Simulation summary

| Formula | Space group | System | Theory | Result | expt. |
|---|---|---|---|---|---|
| ZnCuP2O7 | C2, #5 | - | r2SCAN+U | mass density 4.22 g/cm³; formation energy ΔEcp relative to the most competing phases 14 meV per atom | - |
| Ni7Hf3(01-1) surface | P-1, #2 | no spin | r2SCAN meta-GGA | electron work function 4.31 eV | - |
| Ni2B | I4/mcm | - | r2SCAN meta-GGA | mean atomic volume 8.5 Å³ per atom | volume = 8.82 Å³/atom (diffraction) |
| MoTi5N6 | P-3m1, #164 | - | r2SCAN meta-GGA | enthalpy of formation -1.66 eV per atom | - |
| Pt2Si3(0001) surface | P6_3/mmc, #194 | - | DFT (PBEsol) | E_surf 1.35 J m-2 | - |
| Y2SrF8 | C2/m, #12 | - | r2SCAN meta-GGA | modulus of rigidity 27 GPa; modulus of elasticity 73 GPa | - |
| hollandite-type V4KO8 | - | - | r2SCAN meta-GGA | mean atomic volume 11.1 Å³ per atom | volume = 11.13 Å³/atom (diffraction) |
| SnBi2Se4 | R-3m, #166 | - | r2SCANh | mean atomic volume 29.3 Å³ per atom | - |
| ScMo2O6 | P21/c | - | HSE06 hybrid DFT | theoretical Eg 0.00 eV | - |
| PbPtZr | F-43m, #216 | - | HSE06 hybrid DFT | theoretical direct band gap 2.04 eV | - |
| Ca4LiB3N6(100) surface | Im-3m, #229 | - | r2SCAN meta-GGA | E_surf 1.33 J m-2 | - |
| TiVS3 | P21/m | - | r2SCAN meta-GGA | B0 68 GPa | - |